| compound | symmetry | case | observed | theory | remark | result |
|---|---|---|---|---|---|---|
| CaCl2 | R-3m | - | - | PBE+D3(BJ) | - | average electron effective mass 0.94 mₑ |
| MoPI | P6̄m2, no. 187 | - | - | rev-vdW-DF2 | - | ρ 5.754 g/cc; mean nearest-neighbour distance 2.580 Å; length of lattice vector a 3.694 Å; cell length c 12.39 Å; average of the 6 shortest interatomic distances from the Mo site 2.619 Å |
| Nb₆CN₂ | P3̄m1, no. 164 | (0001) plane strained biaxially by -3%, remaining dimensions unchanged | - | r²SCAN | - | theoretical VBM–CBM gap 0.0 eV |
| Ag5CuSb2 | Pmm2 | - | - | PET-MAD-S 1.6 (machine-learned potential) | - | volume per atom 19 Å^3/atom |
| In2SeS | - | sheet | - | PET-OMat-S (machine-learned potential) | without LO-TO splitting | highest Γ-point phonon frequency 258 cm-1 |
| Ba2ZrTiO6 | Fm-3m | +1% biaxial strain in the (001) plane | - | PBEsol | - | theoretical direct gap Eg,dir 2.288 eV |
| TiAsCl | P3m1 | +1% biaxial strain in the (0001) plane | - | PBE+D3(BJ) | - | strain energy per atom 0.972 meV atom⁻¹; average of the two in-plane principal stresses (tension taken as positive) 1.210 GPa |
| hcp aluminium | - | biaxial ε∥ = -2.4%, (0001) plane | - | PBE | doubtful | strain energy per atom 10.38 meV atom⁻¹ |
| zirconium tantalum titanium silicide ZrTaTi₂Si₄ | Pmmm, no. 47 | under an applied pressure of 4 GPa | - | r²SCAN | - | theoretical VBM–CBM gap 0.0 eV |
| scandium lanthanum boride Sc₃LaB | Pm3̄m, no. 221 | same cell size and shape as Sc₃LaN | - | LDA | - | lowest optical-branch frequency at the BZ center (negative for an imaginary mode) 21.37 cm-1 |
| fluorite-type copper dialuminide | - | - | - | PBEsol | - | D(E) averaged from about 0.2 eV below to about 0.2 eV above EF 0.276 states/eV per atom; average Fermi velocity 11.48 10⁵ m/s |
| beta-caesium chloride | - | - | CsCl (CsCl type, Pm-3m): shear modulus 9.91 GPa (293 K, Hill average from single-crystal constants, ultrasonic pulse); CsCl (cubic, Pm-3m): Young's modulus 25 GPa (293 K, polycrystal average from single-crystal data) | PBEsol | - | GH 6.74 GPa; polycrystalline Young's modulus (Hill) 17.60 GPa; C11 35.13 GPa; C12 5.10 GPa; C44 3.68 GPa |
| SiGeP2O | P21 | +1% biaxial strain in the (010) plane | - | SevenNet-l3i5+D3(BJ) (machine-learned potential) | - | strain energy per atom 1.507 meV atom⁻¹; average of the two in-plane principal stresses (tension taken as positive) 1.412 GPa |
| intermetallic MnFePdNi₅ | Immm, no. 71 | biaxial ε∥ = +1.2%, (010) plane | - | PBEsol | - | length of lattice vector a 5.118 Å; lattice parameter b 5.021 Å; cell length c 7.185 Å; ρ 9.186 g/cc; mean nearest-neighbour distance 2.510 Å; shortest Ni–X distance (X in the first shell) 2.510 Å |
| Ga3B3N5As | Cm | +2.4% uniaxial strain along [100] | - | PBE | - | strain energy per atom 2.508 meV atom⁻¹; uniaxial normal stress (compression negative) 2.915 GPa |
| alpha-quartz silicon(IV) oxide | - | biaxial ε∥ = +2%, (0001) plane | - | PBEsol | - | strain energy per atom 1.629 meV atom⁻¹; average of the two in-plane principal stresses (tension taken as positive) 1.380 GPa |
| elemental selenium | P3₁21, no. 152 | biaxial ε∥ = +3%, (0001) plane | unstrained Se (P3121): volume 27.26 Å³/atom (diffraction) | PET-OMat-S+D3(BJ) (machine-learned potential) | - | volume per atom 26 Å^3/atom |
| 2H-CuAlO2 | P63/mmc | at 12 GPa | - | TPSS | - | theoretical VBM–CBM gap 2.3 eV |
| tungsten manganese cobalt phosphide WMn₃Co₄P₄ | Pm, no. 6 | - | - | PBEsol | - | D(E) averaged from about 0.4 eV below to about 0.4 eV above EF 0.614 states/eV per atom; DOS spin polarization near EF -8.03 %; maximum site-projected spin moment 2.770 μ_B |
| θ-tantalum(III) nitride | P6̄m2, no. 187 | biaxial ε∥ = +2.4%, (0001) plane | unstrained TaN (P-6m2): volume 10.78 Å³/atom (diffraction) | PBE | - | volume per atom 11 Å^3/atom |
| In4P3As | Cm | - | - | GFN1-xTB (tight binding) | - | volume per atom 27 Å^3/atom |
| ordered W₀.₅Mo₀.₅Te₂ | P6̄m2, no. 187 | - | - | rev-vdW-DF2 | doubtful | mh* (harmonic average over directions) 1.418 mₑ |
| lead zirconium tin oxide Pb₃Zr₂SnO₉ | Amm2, no. 38 | - | - | PBE | - | average electron effective mass 0.39 mₑ |
| intermetallic Mn₂HgSn | Pmmm, no. 47 | biaxial ε∥ = +3%, (100) plane | - | LDA | - | D(E) averaged from about 0.4 eV below to about 0.4 eV above EF 0.688 states/eV per atom; maximum site-projected spin moment 3.880 μ_B |
| LuVIn | Fmm2 | -0.75% biaxial strain in the (010) plane | - | PBEsol | - | theoretical VBM–CBM gap 0.0 eV |
| cesium scandium hafnium oxide CsScHf₂O₆ | P4/mmm, no. 123 | - | - | PBE | - | ρ 7.526 g/cc; mean nearest-neighbour distance 2.198 Å; length of lattice vector a 4.116 Å; cell length c 8.218 Å; average of the 12 shortest interatomic distances from the Sc site 2.726 Å |
| intermetallic Ir₂Co₃AgAl₆ | P3̄m1, no. 164 | - | - | PBEsol | doubtful: it includes the strain energy of another functional's geometry | E_f -0.6 eV atom⁻¹ |
| GeSi4C5 | I-4 | - | - | GFN1-xTB (tight binding) | - | C13 134.9 GPa; C33 318.2 GPa; C44 168.7 GPa; Poisson's ratio (Hill) 0.225; Vickers hardness predicted by an empirical model 19.94 GPa; longitudinal sound velocity vl (polycrystalline) 10.24 km s⁻¹ |
| GaCuSiO₄ | Cc, no. 9 | - | - | PBE | - | theoretical VBM–CBM gap 0.7 eV |
| ordered PtGe₀.₅Si₀.₅ | P2₁/c, no. 14 | - | - | PBE | - | D(E) averaged from about 0.4 eV below to about 0.4 eV above EF 0.285 states/eV per atom |
| RhPtTi2 | P4/mmm | - | - | PBE | - | D(E) averaged from about 0.2 eV below to about 0.2 eV above EF 1.180 states/eV per atom; average Fermi velocity 3.468 10⁵ m/s |
| hafnium nickel silicide Hf₃Ni₂Si₃ | Cmcm, no. 63 | biaxial ε∥ = +1.5%, (001) plane | - | LDA | - | maximum distance from Si to its first-shell neighbors 2.810 Å |